When B2 O6 Pb3 (space group C2/m, No. 12) is calculated with G0W0 with spin-orbit coupling, the calculated band gap is 4.21 eV.
When the C2 Mo3(01-12) surface (space group R-3c, No. 167) is calculated with the study of adsorption in BEEF-vdW (on RPBE's structures), the spread of the adsorption energy of H over BEEF-vdW's ensemble is 0.06 eV, the spread of the adsorption energy of N over BEEF-vdW's ensemble is 0.12 eV and the spread of the adsorption energy of H less that of N over BEEF-vdW's ensemble is 0.09 eV.
When the Al1 Ba1 Pt2(100) surface (space group Pmmn, No. 59) is calculated with RPA, on RPBE's structures, the adsorption energy of CO in the RPA is -1.28 eV.
Measurements on Co3 S2 Sn2 (R-3m) find a density of 7.29 g/cm³ (rhombohedral, 123 K, calculated from X-ray cell). When Co3 S2 Sn2 (space group R-3m, No. 166) is calculated with DFT-r2SCAN, the density is 7.36 g/cm³, the energy above competing phases is 20 meV/atom, the cohesive energy is 4.09 eV/atom and the states at Fermi level is 0.25 per eV per atom.
We ran DFT-r2SCAN on Ni2 Pb1 Zr2 (space group Cmmm, No. 65) and found that its energy of formation is -0.45 eV/atom.
We ran DFT-r2SCAN on Ga3 Mg2 Ni4 (space group Cmce, No. 64) and found that its net moment is 0.00 μB/atom.
We ran r²SCAN+D4 on the As1 Sb3 Te6(20-5) surface (space group P2_1/m, No. 11) (remark: may be polar) and found that its surface energy is 0.18 J/m2.
We ran the study of a defect in HSE06 (with r²SCAN+rVV10's lattice and size correction) on As on the Bi site (AsBi) in Bi2 S4 Sn1 (space group R-3m, No. 166) and found that its defect's deepest level by HSE06, from the nearer band edge is 0.42 eV.
When sodium cadmium sulfate (space group C2/c, No. 15) is calculated with r²SCAN+rVV10, averaged at 300 K, the mean hole mass is 3.22 mₑ.
Experimentally, ZrTc2 (P63/mmc) has a volume of 17.01 Å³/atom (diffraction). We ran DFT-PBEsol on MgZn2-type ZrTc2 and found that its volume is 16.6 Å³/atom.
We ran DFT-HSE06 on Ca2 Cr1 Nb1 O6 (space group P2_1/c, No. 14) and found that its calculated least direct gap is 3.77 eV and its calculated band gap with spin-orbit coupling is 3.63 eV.
We ran DFT-r2SCAN on the In3 S6 Sc1(001) surface (space group I4_1/amd, No. 141) and found that its ionization energy is 6.19 eV.